First-principles data

| crystal | symmetry | case | theory | remark | result | experimental value |
|---|---|---|---|---|---|---|
| ZrAl2CaO6 | P4/mmm | - | DFT (PBEsol) | - | mean electron mass 0.59 m_e | - |
| AlGaPSb | R3m | - | PBE+D4 | - | calculated band gap 0.33 eV | - |
| ScNi6AsP3 | P-6m2 | +1.2% uniaxial strain along [0001] | PET-OMAD-S (machine-learned potential) | - | volume 12.1 Å³/atom | - |
| wurtzite aluminum arsenide | P6_3mc | - | GFN1-xTB (tight binding) | - | bulk modulus 67 GPa | AlAs (zincblende, F-43m): bulk modulus = 77 GPa |
| Ni2Pt2GeSi3 | Pm | uniaxially strained by +1.2% along [001] | DFT (PBE) | - | density of states within about 0.2 eV of the Fermi level 0.282 states/eV per atom; energy relative to the unstrained cell 1.019 meV/atom; uniaxial stress, positive in tension 1.962 GPa | - |
| Na2Mn2AsSb | P4mm | -2.25% biaxial strain in the (001) plane, other dimensions held | DFT (PBEsol) | - | net moment 0.00 μB/atom | - |
| Sn2Si3Ge4C | P3m1 | 8 GPa | r2SCAN meta-GGA | doubtful: the k-mesh, or the interpolation on it, may be too coarse | density of states at the Fermi level 0.223 states/eV per atom | - |
| Re2STe3 | P3m1 | - | rVV10 | - | density of states within about 0.2 eV of the Fermi level 1.105 states/eV per atom | - |
| tetragonal LiH2N | - | applied [001]–[110] shear of +1.5% | PET-OMAD-S (machine-learned potential) | - | energy relative to the unstrained cell 0.053 meV/atom; shear stress 0.185 GPa | - |
| SiGe | P3m1 | uniaxially strained by +3.6% along [11-20] | Tersoff (force field) | - | energy relative to the unstrained cell 12.18 meV/atom; uniaxial stress, positive in tension 5.102 GPa | - |
| Co7Mn | P4/mmm | - | r2SCAN meta-GGA | - | density of states within about 0.2 eV of the Fermi level 0.668 states/eV per atom; spin polarisation near the Fermi level -56.51 %; largest spin moment on one atom 3.204 μB | - |
| alpha-nickel(II) sulfide | P6_3/mmc | - | optB88-vdW | - | volume 13.5 Å³/atom | volume = 13.71 Å³/atom (300 K, diffraction) |
| Mo4NbEr | F-43m | uniaxially strained by +2% along [110] | DFT (PBEsol) | - | net moment 0.44 μB/atom | - |
| WP2 | C2/m | +2.4% uniaxial strain along [001] | r2SCAN meta-GGA | - | lattice constant a 8.475 Å; lattice constant b 3.172 Å; lattice constant c 7.654 Å; density 9.154 g/cm³; mean distance to the nearest neighbour 2.386 Å; shortest distance from W to its first shell of neighbours 2.485 Å | WP2 (alpha, monoclinic OsGe2-type, C2/m): a = 8.49, b = 3.162, c = 7.456 Å (single crystal, single-crystal X-ray diffraction, on the paper's own axes); unstrained WP2 (α, C2/m): density = 9.3 g/cm³ |
| NbP (niobium phosphide) | P-6m2 | - | revPBE | - | energy of formation -1.01 eV/atom | - |
| HgPbTe2 | R-3m | 4 GPa | r2SCAN meta-GGA | - | volume 29.2 Å³/atom | - |
| AgCu2In | P3m1 | - | PET-MAD-S 1.6 (machine-learned potential) | - | energy of formation 0.06 eV/atom | - |
| Nb2AsP | Cc | -1.6% biaxial strain in the (001) plane | r2SCAN meta-GGA | - | energy relative to the unstrained cell 10.03 meV/atom; mean in-plane stress, positive in tension -5.657 GPa | - |
| HfTiO4 (hafnium titanate) | P-42_1m | +2.4% biaxial (001) strain at constant perpendicular cell length | DFT (PBEsol) | - | mean distance to the nearest neighbour 1.975 Å; shortest distance from O to its first shell of neighbours 1.921 Å; longest distance from O to its first shell of neighbours 2.110 Å | - |
| V3Bi3N8 | Pm | uniaxially strained by -0.8% along [100] | DFT (PBE) | - | longest distance from Bi to its first shell of neighbours 2.310 Å; mean transverse strain 0.162 % | - |
| CuAgLi4As2 | R3m | - | PET-OMat-S (machine-learned potential) | - | bulk modulus 59 GPa | - |
| Zn2Al5 | C2/m | -1.5% biaxial strain in the (001) plane | MACE-MPA-0 (machine-learned potential) | - | volume 16.0 Å³/atom | - |
| cubic perovskite calcium stannate | Pm-3m | - | DFT (PBEsol) | - | density 5.306 g/cm³; mean distance to the nearest neighbour 2.174 Å; lattice constant a 4.015 Å; mean distance from the Ca site to its 12 nearest neighbours 2.839 Å | a = 3.8 Å (diffraction); CaSnO3 (perovskite type, Pnma): density = 5.572 g/cm³ (X-ray cell volume) |
| Cu6Pt | R-3m | - | PET-OMat-S (machine-learned potential) | - | elastic constant C44 46.96 GPa; Poisson's ratio (Hill average) 0.335; longitudinal speed of sound in a polycrystal 4.602 km/s; transverse speed of sound in a polycrystal 2.292 km/s; elastic Debye temperature 329.3 K | - |
| ZnHgSTe | P3m1 | 1.5 GPa | DFT (PBEsol) | - | volume 25.7 Å³/atom | - |
| SnSi5Ge6 | Pmm2 | -1.5% uniaxial strain along [010] | PBE0@PBE | - | calculated band gap 1.45 eV | - |
| V6GeAl | Pm-3 | - | SevenNet-0 (machine-learned potential) | - | volume 13.7 Å³/atom | - |
| InTlMg10 | C2 | -2.4% equibiaxial strain in (001) | DFT (PBE) | - | density of states within about 0.4 eV of the Fermi level 0.398 states/eV per atom; mean in-plane stress, positive in tension -1.441 GPa | - |
| GaAlInB5N8 | Pm | -0.75% biaxial strain in the (001) plane | DFT (PBEsol) | - | hole mass (harmonic mean over directions) 0.973 m_e; energy relative to the unstrained cell 1.153 meV/atom; mean in-plane stress, positive in tension -2.950 GPa | - |
| CuGaSe2 (copper gallium diselenide) | P4/mmm | uniaxially strained by +3% along [001] | DFT-LDA | - | density of states within about 0.2 eV of the Fermi level 0.415 states/eV per atom; mean Fermi velocity 7.337 10⁵ m/s | - |
| TiC2O6 | C2 | - | DFT (PBE) | - | volume 10.2 Å³/atom | - |
| Cu2CdMgO4 | P3m1 | - | DFT (PBE) | - | energy of formation -1.08 eV/atom | - |